DFT results

KCo$_2$O$_4$ [P2$_1$/m] / r2SCAN+rVV10 / shear modulus 46 GPa / Young's modulus 121 GPa
BaIn2O2S2 [P-6m2] / r²SCAN / volume 25 Å³ per atom
PmMg$_9$Cd$_6$Bi$_{11}$ [R3m] / r²SCAN (remark: 4f moments left out) / net magnetic moment 0.0 μB per atom
Cu$_3$PSeS$_3$ [Pmn2$_1$] / DD-r2SCANH with spin-orbit coupling / calculated band gap 1.8 eV [lab value: band gap 2.06 eV (photoelectrochemical analysis)]